Computed values

| compound | symmetry | system | functional | remark | result | expt. |
|---|---|---|---|---|---|---|
| rhombohedral Cr2S3 | R-3 | - | DFT-PBEsol | not the ground state; doubtful: it includes the strain energy of another functional's geometry | formation energy -0.68 eV per atom | Cr2S3 (phase not stated): formation enthalpy -110 kcal/mol, or -0.954 eV/atom (298 K) |
| AgSbSe2 | P4/mmm | - | r2SCAN+D4 | - | volume 23.2 Å³ per atom | - |
| TiFe2Pd | P4mm | - | DFT-PBE | - | density of states within about 0.2 eV of the Fermi level 0.813 states/eV per atom; mean Fermi velocity 2.500 10⁵ m/s; spin polarisation near the Fermi level -58.41 %; largest spin moment on one atom 2.860 μB | - |
| MgCdZnO3 | P1 | P1 order with 53% unlike pairs | SevenNet-l3i5 (machine-learned potential) | - | formation energy -1.66 eV per atom | - |
| Pt | Fm-3m | - | revTPSS | - | density of states within about 0.2 eV of the Fermi level 1.763 states/eV per atom; mean Fermi velocity 4.289 10⁵ m/s; shear modulus (Hill average) 67.81 GPa; Young's modulus (Hill average) 188.8 GPa; elastic constant C11 357.6 GPa; elastic constant C12 257.9 GPa | shear modulus 62 GPa, Young's modulus 170 GPa (polycrystal, wire), C11 347 GPa (fcc), C12 250 GPa (single crystal) |
| ordered Ba0.5Sr0.5O | P4/mmm | at 12 GPa | AM05 | - | theoretical band gap 1.65 eV | - |
| ordered W0.25Mo0.75Se0.5Te1.5 | Cm | - | rev-vdW-DF2 | - | lattice constant a 28.41 Å; lattice constant b 3.477 Å; lattice constant c 6.016 Å; density 7.954 g/cm³; mean distance to the nearest neighbour 2.639 Å; β of the conventional cell 101.4 ° | - |
| zinc-blende GaP | F-43m | - | DFT-PBEsol | - | volume 20.2 Å³ per atom | volume 20.24 Å³/atom (diffraction) |